Computed values

Formula & Symmetry & System & Method & Remark & Calculated band gap [eV] & experimental value \\
\hline
SnMo$_{2}$S$_{3}$Se$_{3}$ & P3m1 & - & rev-vdW-DF2 & - & 0.00 & - \\
Ru$_{2}$SrBaO$_{6}$ & Imm2 & - & optB88-vdW & - & 0.00 & - \\
CuCo$_{2}$W & I4/mmm & - & HSE12s & - & 0.00 & - \\
Sm2BiO2 & I4/mmm & - & DFT-HSE06 & - & 0.00 & - \\
SnTaZrTe$_{6}$ & Cm & - & DFT-HSE06 & - & 0.00 & - \\
WCoFe6 & Fmmm & - & DFT-HSE06 & doubtful: it relaxed to a cell whose proportions differ from the given one's by over 8% & 0.00 & - \\
Al$_{2}$ZrN & Cmmm & at the lattice parameters of ZrTi$_{2}$N & HSE03 & - & 0.00 & - \\
C$_{11}$H$_{15}$CuCl$_{2}$N$_{2}$O$_{2}$ & P1 & under an applied pressure of 2 GPa & DD-PBE0 & - & 2.29 & - \\
Co$_{7}$Ti & P$\bar{6}$m2 & biaxial ε$_{∥}$ = -1.5%, (0001) plane & v2-sregTM & doubtful & 0.00 & - \\
NiAs-type ScTe & P6$_{3}$/mmc & - & DFT-r2SCAN & - & 0.00 & - \\
NiGeF$_{4}$ & Pmn2$_{1}$ & - & HSEsol & - & 4.17 & - \\
ZnBeSe$_{2}$ & Cc & - & M06-SX & - & 3.71 & - \\
GaFeMn$_{4}$ & C2/m & - & PBEsol+DMFT & - & 0.00 & - \\
Ga$_{4}$Cu$_{2}$VZr & P4mm & +3% [100] uniaxial strain & SOGGA & - & 0.00 & - \\
Ag$_{2}$AsOF$_{5}$ & Imm2 & - & PBEsol+D3 & - & 1.48 & - \\
Ni3Ag3Sn2 & P4mm & -3.6% biaxial strain in the (001) plane, other dimensions held & DFT-PBEsol & - & 0.00 & - \\
AuMgAs & P6$_{3}$/mmc & at the lattice parameters of MgAuP & sX-LDA & - & 0.00 & - \\
Au$_{2}$Rh$_{3}$IrLa$_{4}$ & Cm & +2.25% [100] uniaxial strain & DFT-r2SCAN & - & 0.00 & - \\
P$_{4}$SO$_{7}$ & P$\bar{1}$ & - & r2SCAN+D4 & - & 4.54 & - \\
ScMn2P2 & I4/mmm & - & PBEsol+SOC & - & 0.00 & - \\
CoBaAgH$_{6}$ & F$\bar{4}$3m & - & DFT-r2SCAN & - & 2.54 & - \\
BaMgMnO4 & I4mm & - & HLE16 & doubtful: the gap is so narrow that the bands may be crossed or inverted & 0.06 & - \\
gamma-Ta$_{2}$Ba$_{4}$O$_{9}$ & P6$_{3}$/m & - & rev-vdW-DF2 & - & 4.05 & - \\
TiZr$_{3}$Sb$_{4}$ & P3m1 & - & LDA+SOC & - & 0.00 & - \\
CH$_{2}$N$_{4}$ & P1 & - & HSE06+D3 & - & 6.78 & - \\
Y$_{2}$S$_{2}$Se & Immm & at the lattice parameters of Bi$_{2}$S$_{2}$Se & PBE0-1/3 & - & 4.25 & - \\
wurtzite InN & P6$_{3}$mc & biaxial ε$_{∥}$ = +1.5%, (0001) plane & SCAN & doubtful: the gap is so narrow that the bands may be crossed or inverted & 0.03 & unstrained InN (P63mc): band gap 0.69 eV \\
B2 AlRu & Pm$\bar{3}$m & [001]–[110] shear strain: +4.5% & DFT-HSE06 & - & 0.00 & unstrained AlRu (Pm-3m): band gap 0 eV (metallic, no gap) \\
NaGaTe2 & P-4m2 & +1% biaxial strain in the (001) plane, other dimensions held & DFT-HSE06 & - & 1.09 & - \\
Ni$_{4}$TiZrTe$_{6}$ & Pm & - & DFT-HSE06 & - & 0.00 & - \\
Sc5CuSe6S2 & R3m & - & DFT (LDA) & - & 0.95 & - \\
chalcopyrite CdSiAs2 & I-42d & at 4 GPa & PBEsol0 & - & 2.23 & CdSiAs2 (chalcopyrite, I-42d) at ambient pressure: band gap 1.55 eV \\